Computed values

Crystal, Space group, Case, Functional, Remark, Result, observed
V₂AgO₆, P1̄, -, GGA-PBEsol, -, largest spin moment on one atom 0.421 μB, -
Li₂MgBr₄, Cmmm, "bismuth at the magnesium position, 1 in every 8 substituted", MGGAC, "doubtful: differences from other cells or methods may come from unequal k-meshes, smearings or other settings", largest spin moment on one atom 0.469 μB, -
Cs₂NiP₂S₆, P2₁/c, -, DFT-LDA, -, largest spin moment on one atom 1.198 μB, -
double perovskite Ba₂HoNbO₆, -, -, PBEsol+SOC, doubtful, "largest spin moment on one atom 3.718 μB; largest orbital moment on one atom, in size 3.065 μB", -
BaMn₃As₃, P6₃/m, "(0001) slab, thickness t = 4.1 Å", GGA-PBEsol, -, largest spin moment on one atom 0.000 μB, -
Ca₂MnI₆, P3̄1m, -, HSE, -, largest spin moment on one atom 4.554 μB, -
Rb₂AuCl, R3̄m, "selenium at the chlorine position, 1 in every 7 substituted", HSE, doubtful: two programs disagree under PBEsol, largest spin moment on one atom 0.836 μB, -
NiTeO₄, Imma, "(110) slab, thickness t = 6.4 Å", GGA-PBEsol, not the ground state, largest spin moment on one atom 0.686 μB, -
NdTeCl, -, "(001) film, about 8 Å thick, with S for the outermost Te", GGA-PBEsol, -, largest spin moment on one atom 3.041 μB, -
CrGaF₄, C2/c, -, r2SCAN+rVV10, -, largest spin moment on one atom 2.552 μB, -
Fe₃Pt₄Ni₂, C2/m, "(100) slab, thickness t = 11.8 Å", GGA-PBEsol, doubtful: the result may have an error that comes from the set-up or the analysis, largest spin moment on one atom 3.064 μB, -
CuZrF6, C2/m, -, SCAN+rVV10, -, largest spin moment on one atom 0.838 μB, -
Ca₂CuFeO₃S, P4/nmm, "(100) slab, thickness t = 5.6 Å", HISS, -, largest spin moment on one atom 3.987 μB, -
CaMnGe₂O₇, C2, -, GGA-PBEsol, -, largest spin moment on one atom 2.483 μB, -
Na₂HSI, P2₁/m, "phosphorus at the sulfur position, 1 in every 8 substituted", HSE, "doubtful: differences from other cells or methods may come from unequal k-meshes, smearings or other settings", largest spin moment on one atom 0.112 μB, -
Fe₂P₂O₇, P2₁/c, -, r2SCAN+rVV10, -, largest spin moment on one atom 3.519 μB, -
PuI₃, Cmcm, "2D sheet, 1-layer", LDA+U, -, largest spin moment on one atom 4.896 μB, -
BaScIrO₆, P312, -, HSE, -, largest spin moment on one atom 1.035 μB, -
H2CoO2, P-3m1, "sheet, 2 layers", HSE, -, largest spin moment on one atom 2.713 μB, -
RbMnVCl₆, P312, "(112̄0) slab, thickness t = 6.3 Å", r²SCAN, -, largest spin moment on one atom 4.395 μB, -
KFeO2, I-42d, -, OFR2, -, largest spin moment on one atom 3.541 μB, KFeO2 (Pbca): ordered moment 3.91 μB (for Fe)
Ba₃CaRu₂O₉, P6₃/mmc, -, r²SCAN, "not the ground state; doubtful: a missing or small moment may come from starting with too little spin, or none", largest spin moment on one atom 1.119 μB, -
γ-MnO₂, C2/m, "(001) slab, thickness t = 10.5 Å", HSE, not the ground state, largest spin moment on one atom 2.772 μB, -
MnC₂O₆, R3̄, "2D sheet, 4-layer", HSE, -, largest spin moment on one atom 2.818 μB, -
MoO₂, Fm3̄m, -, mBJ, -, largest spin moment on one atom 1.810 μB, -
Na₁₅PbLi₁₆S₁₆, I4mm, -, GGA-PBEsol, -, largest spin moment on one atom 0.278 μB, -
CdCoOS, P4/nmm, "(101) slab, thickness t = 10.2 Å", HISS, -, largest spin moment on one atom 2.611 μB, -
KIrF₆, R3̄m, -, r2SCAN+rVV10, -, largest spin moment on one atom 1.060 μB, -
zircon-type GdVO₄, -, -, GGA-PBEsol, -, largest spin moment on one atom 6.784 μB, -
Tl₂CrFeF₆, I4/mmm, -, TASK, -, largest spin moment on one atom 3.884 μB, -
V₃PO₇, -, "(112̄0)-oriented film, thickness: approx. 8 Å, indexing: ordered cell, substitution: Ti for outermost V", GGA-PBEsol, -, largest spin moment on one atom 2.050 μB, -
LiLa₂FeO₆, R3̄, -, r2SCAN+rVV10, not the ground state, largest spin moment on one atom 2.443 μB, -